{"compound": "Pd₇Ni", "space_group": "Fm3̄m", "system": "spin-polarized, FM", "method": "GGA-PBEsol", "ΔE_f [eV/atom]": 0.02}
{"compound": "YO2", "space_group": "P42/mnm", "method": "BLYP", "V/N [A^3/atom]": 16.5, "experiment": "YO2 (P21/c): volume = 17.16 Å³/atom (diffraction)"}
{"compound": "IrCo₃Ni", "space_group": "Imm2", "system": "biaxially strained by +2% in the (010) plane", "method": "PBEsol+DMFT", "long-time d-shell moment in the paramagnet (maximum over sites) [Bohr magnetons]": 0.934, "largest instantaneous d-shell magnetic moment [Bohr magnetons]": 1.660, "effective mass enhancement": 2.105}
{"compound": "anti-rutile dititanium nitride", "method": "r2SCAN meta-GGA", "unit-cell parameter a [Å]": 4.935, "c [Å]": 3.023, "calculated density [g cm⁻³]": 4.950, "nearest-neighbor distance averaged over all atoms [Å]": 2.072, "min. N–1NN distance [Å]": 2.072, "longest N bond length in the first coordination shell [Å]": 2.073, "experiment": "a = 4.945, c = 3.034 Å (rutile), density = 4.91 g/cm³ (X-ray density)"}
{"compound": "Ga₇N₂P₅", "space_group": "I4̄m2", "system": "+1.5% uniaxial strain parallel to [001]", "method": "r2SCAN meta-GGA", "unit-cell parameter a [Å]": 3.666, "c [Å]": 36.47, "calculated density [g cm⁻³]": 4.548, "nearest-neighbor distance averaged over all atoms [Å]": 2.220, "min. N–1NN distance [Å]": 2.087, "longest N bond length in the first coordination shell [Å]": 2.087}
{"compound": "Al₄GaN₄As", "space_group": "I4̄m2", "method": "PET-MAD-S 1.6 (machine-learned potential)", "V/N [A^3/atom]": 12.5}
{"compound": "Sc₂Cr₂CSi₂", "space_group": "C2/m", "system": "+3% uniaxial strain parallel to [001]", "method": "SevenNet-l3i5 (machine-learned potential)", "remark": "doubtful: it relaxed to a cell whose proportions differ from the given one's by over 8%", "strain energy per atom [meV per atom]": 4.241, "uniaxial stress (tension positive) [GPa]": 3.271}
{"compound": "Ti6CuRhPt4", "space_group": "Fmmm", "method": "GGA-PBEsol", "remark": "doubtful: it relaxed to a cell whose proportions differ from the given one's by over 8%", "V/N [A^3/atom]": 14.7}
{"compound": "NbMo", "space_group": "C2/m", "method": "optPBE-vdW", "ΔE_f [eV/atom]": -0.11}
{"compound": "Ba₄SbTe₂Br", "space_group": "I4/mmm", "method": "r2SCAN meta-GGA", "V/N [A^3/atom]": 43.3}
{"compound": "CaFeIrGe2", "space_group": "I-4m2", "method": "GGA-PBEsol", "total magnetic moment per atom [Bohr magnetons per atom]": 0.16}
{"compound": "2H-vanadium(IV) telluride", "space_group": "P6₃/mmc", "method": "AM05+SOC", "electronic density of states near the Fermi level (within about 0.2 eV) [states/eV per atom]": 0.489, "highest spin magnetic moment among all atomic sites [Bohr magnetons]": 0.881, "maximum absolute local orbital moment [Bohr magnetons]": 0.001}